First-principles data

Within r²SCAN+rVV10, monoclinic Ni1 Se6 Zr2 (C2/m, monoclinic) is found to have a states at the Fermi level of 0.43 per eV per atom.
trigonal Ca1 Ir1 O6 Sc1 (P3̄1c, trigonal) was studied in r2SCAN, where its mean Bader charge (Ca) equals 1.66 e, its mean Bader charge (Sc) equals 2.10 e, its mean Bader charge (Ir) equals 2.44 e and its mean Bader charge (O) equals -1.03 e.
Within r2SCAN, tetragonal Pd2 Rh1 Sc3 (P4/mmm, tetragonal) is found to have a mean Bader charge (Sc) of 1.59 e, a mean Bader charge (Rh) of -1.68 e and a mean Bader charge (Pd) of -1.54 e.
orthorhombic sodium pentafluorotellurate(IV) (NaTeF₅) (Pnma, orthorhombic) was studied in r²SCAN + SOC, where its r2SCAN gap with the coupling equals 5.84 eV.
Ba2LaCu5S6 (C2/m) was studied in r2SCAN, where its hole mass (along b) equals 0.62 m_e, its hole mass (at 19° from the normal to the ab plane) equals 2.6 m_e and its hole mass (at 19° from a) equals 4.7 m_e.
Within r2SCAN, tetragonal Fe2 Rh1 Ta1 (P4/mmm, tetragonal) is found to have a nearest neighbours (Fe–Fe) of 2.65 Å and a nearest neighbours (Ta–Rh) of 2.65 Å.
Within r2SCAN, orthorhombic In2 Ni1 Sr1 (Cmcm, orthorhombic) is found to have an interband ε2 (0.5 eV) of 54, an interband ε2 (0.75 eV) of 44, an interband ε2 (1 eV) of 31, an interband ε2 (1.25 eV) of 28, an interband ε2 (1.5 eV) of 22 and an interband ε2 (2 eV) of 13.
C3H8NO5P (P21/c) was studied in r²SCAN+rVV10, where its volume equals 8.7 Å³/atom. In experiments on it, the volume is 9.14 Å³/atom (293 K, diffraction).